First-principles data

## AlInPSb [R3m, No. 160], ε_biax = -1% in the (0001) plane
r2SCAN meta-GGA results
strain along the (0001) plane normal: 0.536 %

## LaLuAl2O6 [I-42m], +3.6% uniaxial strain along [001], other dimensions held
DFT (PBE) results
calculated energy gap: 3.63 eV

## AlB3Sb4 [P-43m], +2.25% shear strain between [001] and [110]
r2SCAN meta-GGA results
mean distance to the closest neighbouring atom: 2.357 angstrom
distance from boron to the closest atom in its first coordination shell: 2.328 angstrom
maximum distance from B to its first-shell neighbors: 2.362 angstrom

## BaNi2P2 (barium nickel phosphide) [I4/mmm, No. 139], ε_biax = +2% in the (001) plane
DFT (PBE) results
unit cell dimension a: 4.033 angstrom
c: 11.71 angstrom
density: 5.523 g/cm3
mean distance to the closest neighbouring atom: 2.498 angstrom
distance from barium to the closest atom in its first coordination shell: 3.422 angstrom
strain along the (001) plane normal: -2.135 %
experiment: unstrained BaNi2P2 (I4/mmm): a = 3.947, c = 11.82 Å